DFT results

[vdW-DF3-opt2] wurtzite SiGe: highest zone-centre vibration of the computed cell = 403.1 cm⁻¹
[PET-OMAD-S (machine-learned potential)] zinc-blende cadmium sulphide, ε_[001] = +2%, uniaxial: volume = 24.8 Å³ per atom [lab value: unstrained CdS (F-43m): volume = 24.81 Å³/atom (diffraction)]
[DFT (PBEsol)] Cu4Rh (I4/m, No. 87): volume = 11.9 Å³ per atom
[DFT (PBEsol)] AuTiZr2 (P4/mmm, No. 123), under biaxial strain of -0.8% in the (100) plane: lowest optical phonon at the zone centre (negative if imaginary) = 92.03 cm⁻¹
[DFT (PBEsol)] Al4InSbAs4 (Imm2, No. 44), +1.5% biaxial strain parallel to (001), zero out-of-plane strain: lowest optical phonon at the zone centre (negative if imaginary) = 51.10 cm⁻¹
[SevenNet-l3i5 (machine-learned potential)] CrMgTeO6 (P312, No. 149): shear modulus (Hill average) = 30.86 GPa, Young's modulus (Hill average) = 84.25 GPa, elastic constant C11 = 188.7 GPa, elastic constant C12 = 129.0 GPa, elastic constant C13 = 55.63 GPa, elastic constant C33 = 128.5 GPa
[TM] Zn2Cu4SiGeSe5S3 (P1, No. 1) (remark: doubtful: it includes the strain energy of another functional's geometry): formation energy = -0.36 eV per atom
[r2SCAN meta-GGA] RhIr3P4S4 (R3, No. 146): hole mass (harmonic mean over directions) = 0.535 m_e, highest zone-centre vibration of the computed cell = 471.9 cm⁻¹, energy of mixing from IrPS and RhPS in the P213 structure = -0.421 meV/atom